Compound & Space group & Method & Volume [Å³ per atom] & measured \\
\hline
ordered GaAs$_{0.25}$P$_{0.25}$Sb$_{0.5}$ & Pm, no. 6 & PW91 & 26 & - \\
ordered Cd$_{0.5}$Zn$_{0.5}$S$_{0.5}$Se$_{0.5}$ & R3m, no. 160 & Stillinger-Weber (force field) & 23 & - \\
CoGa$_3$ & P4$_2$/mnm, no. 136 & DFT (PBE) & 16 & volume = 15.33 Å³/atom (diffraction) \\
AlIn2GaN4 & Pm & DFT-LDA & 13 & - \\
zincblende SnC & F$\bar{4}$3m, no. 216 & PET-MAD-S 1.6 (machine-learned potential) & 16 & - \\
GeSn$_2$N$_4$ & P2$_1$/m, no. 11 & SCAN & 15 & - \\
TaV$_2$W$_3$ & Cmmm, no. 65 & DFT-LDA & 15 & - \\
In$_2$GaAsP$_2$ & P4mm, no. 99 & PET-OMAD-S (machine-learned potential) & 21 & - \\
ordered Ba$_{0.5}$Sr$_{0.5}$TiO$_3$ & R3m, no. 160 & PET-OMat-S (machine-learned potential) & 13 & - \\
TiHfCN & R$\bar{3}$m, no. 166 & DFT (PBEsol) & 11 & - \\
Be$_2$GaTi$_3$ & P$\bar{3}$m1, no. 164 & DFT (PBEsol) & 13 & - \\
ordered LiZn$_{0.25}$Cd$_{0.75}$P & P$\bar{4}$3m, no. 215 & PET-OMAD-S+D3(BJ) (machine-learned potential) & 17 & - \\
SnSi$_2$Ge$_3$ & P3m1, no. 156 & DFT (r2SCAN) & 24 & - \\
ordered Ta$_{0.5}$Nb$_{0.5}$MoSe$_4$ & Pmm2, no. 25 & rev-vdW-DF2 & 21 & - \\
Li$_2$MnFeV$_2$O$_8$ & C2/m, no. 12 & DFT (r2SCAN) & 11 & - \\
Ta$_5$NbN$_3$ & Cm, no. 8 & MACE-MPA-0 (machine-learned potential) & 14 & - \\